Simulation summary

formula, space group, case, functional, volume per atom [Å^3/atom], experimental value
BPH5Br, #36, -, rev-vdW-DF2, 14, -
Pd6MnTa, #123, under an applied pressure of 15 GPa, LDA, 13, -
Hg2Mg4STe5, #156, -, PET-MAD-S 1.6 (machine-learned potential), 26, -
MgPb3Se4, P-43m, -, PBEsol, 35, -
NaCl-type ZnSe, -, -, rSCAN, 19, ZnSe (F-43m): volume = 22.55 Å³/atom (diffraction)
CTe2, #60, "(001) biaxial strain, ε = +1.2%", rVV10, 34, -
InGaS3, P61, at 3 GPa, HSE06, 22, -
C16H11IO, P1, -, PET-OMAD-S+D3(BJ) (machine-learned potential), 10, -
Ga3AgAsPSe2, #3, atomic ordering with P2 symmetry, r2SCAN, 23, -
ZrCu2Cs2Te4, #21, -, WC, 32, -
MgRbCsI4, #107, -, vdW-DF2, 47, -
Sn5SSe3Te, #160, under an applied pressure of 1 GPa, PBEsol, 26, -
Y2SbTe, #123, -, PBEsol, 28, -
Zr3Pb2O8, #12, "(010) biaxial strain, ε = +1.5%", PBEsol, 16, -
anti-La2O3-type Mg3N2, -, "(11-20) biaxial strain, ε = -1.5%", TM, 11, -
C3Ge3Si2, #160, -, GFN1-xTB (tight binding), 16, -